Task: estimate the revPBE+D3 result for Li5AuCl6 [C2/m] (on the lattice of Li5AgCl6) (remark: doubtful).
Answer: hole eff. mass (directional harmonic avg.) 2.675 m_0

Q: What does GFN1-xTB (tight binding) give for GeSi5 [Pmma, orthorhombic]?
A: The hole eff. mass (directional harmonic avg.) is 0.273 m_0.

In the lab, Sb2Se3 (Pnma) shows a volume of 27.09 Å³/atom (diffraction).
Q: What does optB88-vdW give for rhombohedral Sb2Se3?
A: The volume is 27.7 A^3/atom.

Experimentally, SbTeI (C2/m) has a volume of 34.63 Å³/atom (diffraction).
Task: estimate the PBE+D3(BJ) result for SbTeI [P21/c].
Answer: volume 36.3 A^3/atom

Q: What does MACE-MPA-0 (machine-learned potential) give for YScAl2N4 [Pmmm]?
A: The lowest optical-branch frequency at the BZ center (negative for an imaginary mode) is -283.9 cm⁻¹.

Q: What does rigid-ion Morse (force field) give for fresnoite (TiBa2Si2O8) (+4.5% biaxial strain parallel to (001), zero out-of-plane strain)?
A: The strain energy is 51.74 meV per atom and the average in-plane normal stress (+ tensile, − compressive) is 11.17 GPa.

Q: What does PET-OMat-S (machine-learned potential) give for VY2PO8 [I-4m2, tetragonal] ((001) in-plane biaxial strain of -2%)?
A: The volume is 12.7 A^3/atom.

Measurements on unstrained CdSe (sphalerite, F-43m) find a band gap of 1.7 eV (300 K, direct).
Q: What does PBE0 give for zinc-blende CdSe (+1% strain along [110], no Poisson relaxation)?
A: The calculated bandgap energy is 2.00 eV.

Q: What does PBEsol0 give for ordered AlAs0.5Sb0.5 [R3m, rhombohedral] ((0001) in-plane biaxial strain of +0.75%)?
A: The calculated direct gap Eg,dir is 1.760 eV.

Task: estimate the DFT-PBEsol result for CsCl-type CoSi [Pm-3m, cubic].
Answer: net magnetization 0.24 μB per atom

In experiments on AgTaS3 (Cmc21), the volume is 18.39 Å³/atom (diffraction).
Task: estimate the PET-OMAD-S+D3(BJ) (machine-learned potential) result for AgTaS3 (silver tantalum sulfide) [R3c, rhombohedral].
Answer: volume 18.9 A^3/atom

Q: What does SevenNet-l3i5 (machine-learned potential) give for Ge3Si7 [Cm]?
A: The lowest optical-branch frequency at the BZ center (negative for an imaginary mode) is 83.66 cm⁻¹.

Q: What does hybrid DFT (HSE06) give for TaVO5 (tantalum vanadium oxide) [C2/m, monoclinic]?
A: The calculated direct gap Eg,dir is 2.466 eV.

Q: What does DFT-PBEsol give for Rb2CaH4 [I4/mmm] (-2% biaxial strain in the (110) plane)?
A: The calculated bandgap energy is 3.10 eV.

Measurements on TiO (C2/m) find a volume of 10.80 Å³/atom (diffraction).
Q: What does DFT (r2SCAN) give for α-TiO [C2/m, monoclinic]?
A: The volume is 10.7 A^3/atom.

Experimentally, unstrained WN (P-6m2) has a volume of 10.23 Å³/atom (diffraction).
Q: What does DFT (LDA) give for delta-WN ([1-100] axis strained uniaxially by +1.6%)?
A: The volume is 10.0 A^3/atom.

Q: What does DFT (r2SCAN) give for LiInTe2 [I4/mcm]?
A: The lowest optical-branch frequency at the BZ center (negative for an imaginary mode) is -129.0 cm⁻¹.

Q: What does DFT-PBE give for Ga3PAsSb [P3m1]?
A: The lowest optical-branch frequency at the BZ center (negative for an imaginary mode) is 43.69 cm⁻¹.

Q: What does AM05 give for Na3YF6 (sodium yttrium fluoride) [Fm-3m, cubic]?
A: The average electron effective mass is 0.60 m_0.

Task: estimate the hybrid DFT (HSE06) result for Na4FeO3 (sodium iron oxide) [Cc, monoclinic] (FM spin arrangement).
Answer: largest on-site spin moment 3.574 Bohr magnetons

Q: What does LAK give for Zr2CN [R-3m, rhombohedral] ((0001) in-plane biaxial strain of +2%)?
A: The density of states N(E) averaged over approximately EF ± 0.2 eV is 0.242 states/eV per atom and the mean Fermi speed is 8.438 10⁵ m/s.

Task: estimate the DFT (LDA) result for TiSiC2 [P3m1, trigonal].
Answer: average electron effective mass 0.86 m_0

Q: What does hybrid DFT (HSE06) give for Mg2Ge2N3Cl3 [R3, rhombohedral] ((10-10) in-plane biaxial strain of +3.6%)?
A: The calculated bandgap energy is 2.89 eV.

Task: estimate the GFN1-xTB (tight binding) result for 2H-WS2 [P63/mmc] (remark: doubtful: it relaxed to a cell whose proportions differ from the given one's by over 8%).
Answer: lowest optical-branch frequency at the BZ center (negative for an imaginary mode) 23.63 cm⁻¹

Q: What does rigid-ion Morse (force field) give for GeSiO4 [Pmn21]?
A: The volume is 8.9 A^3/atom.

Task: estimate the MACE-MPA-0 (machine-learned potential) result for CdRhPtBi [F-43m] (remark: without LO-TO splitting).
Answer: highest phonon wavenumber at q = 0 (without LO–TO splitting) 119 cm⁻¹

Q: What does RPBE give for LiAg2 [P-62m]?
A: The formation energy is -0.17 eV per atom.

Q: What does DFT-PBE give for ordered Mg0.5Zn0.5O [Pmmn, orthorhombic]?
A: The volume is 9.9 A^3/atom.

Task: estimate the SevenNet-l3i5 (machine-learned potential) result for ordered Sc0.8In0.2N [I4/mmm, tetragonal].
Answer: formation energy -1.49 eV per atom

Task: estimate the DFT-PBE result for ScLuAl2O6 [Pmma].
Answer: average electron effective mass 1.58 m_0

As measured, NaO3Cl (cubic, P213) has a shear modulus of 13.56 GPa (298 K, Hill average of single-crystal constants, resonance), a Poisson's ratio of 0.277 (298 K, Hill average of single-crystal constants, resonance), a longitudinal speed of sound of 4.209 km/s (298 K, Hill average of single-crystal constants, resonance) and a transverse speed of sound of 2.358 km/s (298 K, Hill average of single-crystal constants, ultrasonic pulse).
Task: estimate the DFT-PBEsol result for NaO3Cl [P21/m].
Answer: G_Hill 6.83 GPa, VRH-averaged elastic modulus E 18.75 GPa, ν_VRH 0.373, polycrystalline longitudinal elastic wave velocity vl 3.646 km s⁻¹ and transverse acoustic velocity vT in polycrystalline form 1.640 km s⁻¹

Task: estimate the DFT-PBEsol result for Mn2SiMoO7 [Cm].
Answer: net magnetization 0.91 μB per atom